Calculated properties

We ran r²SCANh on B1 sodium bromide and found that its cell parameter a is 5.950 Å. Experimentally, it has a = 5.973 Å (299 K, X-ray diffraction).
When paraelectric RDP in No. 122 is calculated with BEEF-vdW, the theoretical smallest direct gap is 5.37 eV.
When yttrium tetraboride in No. 127 is calculated with B3LYP, the V/N is 10.2 Å³/atom. When YB4 (P4/mbm) is measured, the volume is 10.16 Å³/atom (diffraction).
We ran r²SCAN+rVV10 on cotunnite-type strontium hydride in No. 62 and found that its cohesive energy (E_c) is 2.89 eV/atom. Experiment gives SrH2 (Pnma) a cohesive energy of 2.69 eV per atom.
We ran LAK on gamma-CuI in F-43m and found that its ν_TO(Γ) is 108 1/cm. Measurements on CuI (F-43m) find a zone-centre TO phonon of 124 cm⁻¹ (zincblende).
We ran PBE0 on chalcopyrite ZnSiP2 in I-42d and found that its cell parameter a is 5.399 Å and its unit-cell parameter c is 10.456 Å. In experiments on it, a = 5.4, c = 10.44 Å.
We ran PET-OMATPES (a learned potential that was trained on r²SCAN), at its own relaxed structure and not DFT's on cobalt monoboride in No. 62 and found that its V/N is 7.6 Å³/atom. In the lab, it shows a volume of 7.86 Å³/atom (diffraction).
We ran r²SCANh on InLa₄SbS₉ in No. 92 (at the r2SCAN geometry) and found that its theoretical smallest direct gap is 3.26 eV. As measured, it has an optical gap of 2.07 eV.